Simulation summary

HSEsol gives the (101̄0) surface of TiRhP (P6̄2m, hexagonal) (5.4 Å thick film) (remark: doubtful: it includes the strain energy of another functional's geometry) a surface energy per unit area of 2.73 J m-2. mBEEF predicts that the (110) surface of HfFePtAl (F-43m) (8.7 Å film) has a magnetic moment per atom of 0.40 μB/atom. r²SCAN+SOC predicts that the (101) surface of CaLaCo₄P₄ (P4/mmm, tetragonal) (3.5 Å thick film) has a magnetic moment per atom of 0.33 μB/atom. r2SCAN predicts that the (100) surface of Ba₂Fe₂OSe₂F₂ (I4/mmm, tetragonal) (8.2 Å thick film) has a work function φ of 3.13 eV. HSE06 gives the neutral Va_Ag defect in Ba₈RhPtAg₂ (P2/m, monoclinic) (vs. pure elements, 24 atoms/cell) (remark: doubtful: it includes the strain energy of another functional's geometry) a formation enthalpy of 0.24 eV. HSE06+D3(BJ) gives Sb₂S₃ (P2₁/m, monoclinic) a computed minimum direct energy gap of 1.514 eV and a directionally averaged hole effective mass (harmonic mean) of 0.249 m_e. When Sb2S3 (Pnma) is measured, the smallest direct gap is 1.72 eV (single crystal, optical absorption). r2SCAN predicts that the (100) surface of Pd2Zn5 (P4/mbm) (8.7 Å film) has a DOS near E_F (about ±0.2 eV) of 0.385 states/eV per atom. revTPSS gives the neutral Hᵢ defect in cristobalite-type GeO₂ (P4₁2₁2, tetragonal) (24-atom simulation cell) a computed max. energy gap near E_F of 3.315 eV and a computed electronic gap between occupied and empty levels of 0.000 eV. Experiment gives undoped GeO2 (rutile, P42/mnm) a band gap of 4.68 eV (10 K, optical absorption). HLE17 predicts that a sheet of 2H-VSe2 (P63/mmc) (1 layer) has an EA of 6.96 eV. HSE06 predicts that the (010) surface of Cd₂HgTe₃ (Imm2, orthorhombic) (20.7 Å thick film) has a computed E_gap of 1.31 eV. HSE06 predicts that the (001) surface of Ti₆CO₂ (Pnnm, orthorhombic) (13.3 Å thick film) (remark: doubtful: it includes the strain energy of another functional's geometry) has a surface energy per unit area of 2.00 J m-2. rVV10 gives the (10-10) surface of U4ReOsAl6 (P-3m1) (4.5 Å film) a work function φ of 3.81 eV. r²SCAN+D3(BJ) gives the neutral Pᵢ defect in In₄Al₂NP₅ (Pm, monoclinic) (24-atom simulation cell) a net spin magnetic moment per cell of 1 μ_B and a highest spin magnetic moment among all atomic sites of 0.160 μ_B. HSE06 predicts that the (110) surface of Sr₂PdAg (P4/mmm, tetragonal) (5.3 Å thick film) (remark: doubtful: it includes the strain energy of another functional's geometry) has a surface energy per unit area of 0.45 J m-2. HSE06 gives the (110) surface of NaAlF4 (Cmcm) (10.6 Å film) a computed minimum direct energy gap of 8.372 eV. MEAM (force field) predicts that Ag₂Cu₇ (I4/mmm, tetragonal) (remark: doubtful: it relaxed to a cell whose proportions differ from the given one's by over 8%) has an average volume per atom of 12.9 Å^3/atom.